Task: estimate the DFT-PBEsol result for In6GaAs6Sb in R3m (+3.6% biaxial strain in the (0001) plane).
Answer: volume per atom 29.8 Å3/atom

Q: What does MS1 give for YBrClI in P-1, #2 (+1% uniaxial strain along [010], other dimensions held)?
A: The theoretical band gap Eg is 3.11 eV.

Task: estimate the BEEF-vdW result for CuIn5 in P4/mmm, #123.
Answer: theoretical band gap Eg 0.00 eV

Task: estimate the BEEF-vdW result for Hf2MnNi2 in Immm, #71.
Answer: net magnetic moment μ 0.56 Bohr magnetons per atom

Q: What does PET-OMat-S (machine-learned potential) give for MnCuS2 in R-3m, #166?
A: The volume per atom is 17.0 Å3/atom.

Task: estimate the SevenNet-l3i5 (machine-learned potential) result for PdPt3Si8 in Pm-3m, #221.
Answer: enthalpy of formation -0.41 eV atom⁻¹

Task: estimate the DFT-HSE06 result for Rh2Ga2Sn in P-3m1, #164.
Answer: mean density of states in a window of roughly ±0.2 eV centred on EF 0.346 states/eV per atom, G_Hill 47.73 GPa, Hill Young's modulus EH 129.5 GPa, C11 225.7 GPa, C12 98.73 GPa and C13 111.8 GPa

Task: estimate the SCAN result for Na3TaSe4 in I-42m, #121.
Answer: theoretical direct band gap 2.855 eV

Q: What does DFT-r2SCAN give for Sr3CdO4 in Pm-3m, #221?
A: The bulk modulus B0 is 101 GPa.

Q: What does DFT-PBEsol give for calcium nitride chloride (Ca2NCl) in R-3m, #166 (+1.5% shear strain between [1-100] and [11-20])?
A: The lowest q = 0 optical phonon frequency ν_opt (minus sign if imaginary) is 127.8 1/cm, the average high-frequency dielectric constant is 4.744 and the n∞ (orientational average) is 2.178.

Task: estimate the DFT-HSE06 result for Al4MnCu in P4/mmm, #123.
Answer: theoretical band gap Eg 0.00 eV

Task: estimate the LDA+SOC result for Ti2PSb in P63/mmc (-2% uniaxial strain along [11-20]).
Answer: volume per atom 16.9 Å3/atom

Task: estimate the DFT-HSE06 result for AuTaBr6 in R-3, #148 (remark: doubtful).
Answer: harmonic average of the effective mass of holes over crystal directions 0.704 m_e

Q: What does LAK give for Sr3AsClBr2 in P4/mmm, #123 (-1% biaxial strain in the (001) plane)?
A: The theoretical band gap Eg is 1.91 eV.

Q: What does vdW-DF3-opt1 give for K2PdS2 in Cmc21 (remark: doubtful)?
A: The harmonic average of the effective mass of holes over crystal directions is 1.454 m_e.

Q: What does DFT-HSE06 give for TaGeW2Si2 in Amm2, #38?
A: The mean density of states in a window of roughly ±0.2 eV centred on EF is 0.443 states/eV per atom.

Q: What does PET-OMat-S (machine-learned potential) give for Ni2Co3Ga in Cmmm, #65?
A: The G_Hill is 67.59 GPa, the Hill Young's modulus EH is 179.5 GPa, the Poisson's ratio (Hill) is 0.328, the polycrystalline longitudinal sound velocity is 5.446 km/s, the transverse sound velocity vt of the polycrystalline aggregate is 2.756 km/s and the Debye temperature from elastic constants is 409.7 K.

Experiment gives ZnP2 (P43212) a band gap of 2.1 eV (single crystal, indirect gap).
Q: What does DFT-HSE06 give for zinc diphosphide (ZnP2) in Pna21, #33?
A: The theoretical band gap Eg is 2.25 eV.

Task: estimate the rSCAN result for Ca2PtRhSi2 in P21/m (+1.5% biaxial strain in the (001) plane, other dimensions held).
Answer: mean density of states in a window of roughly ±0.4 eV centred on EF 0.556 states/eV per atom

Measurements on unstrained Ge (Fd-3m) find a volume of 22.64 Å³/atom (298 K, diffraction).
Q: What does DFT-PBEsol give for 4H-Ge in P63/mmc (+2% uniaxial strain along [0001])?
A: The volume per atom is 23.1 Å3/atom.

Task: estimate the DFT-PBEsol result for MgLuCu2 in Amm2.
Answer: lowest q = 0 optical phonon frequency ν_opt (minus sign if imaginary) 116.4 1/cm

Task: estimate the MACE-MPA-0 (machine-learned potential) result for CaSc2Pt3 in P4/mmm (+1.5% uniaxial strain along [001]).
Answer: E(ε) − E(0) 1.309 meV per atom and axial stress under uniaxial loading (tensile positive) 1.458 GPa

Task: estimate the DFT-PBEsol result for TaZrSe2 in P63/mmc, #194.
Answer: enthalpy of formation -0.57 eV atom⁻¹

Task: estimate the DFT-PBEsol result for Pb3Sc2O6 in I4/mmm, #139.
Answer: enthalpy of formation -2.11 eV atom⁻¹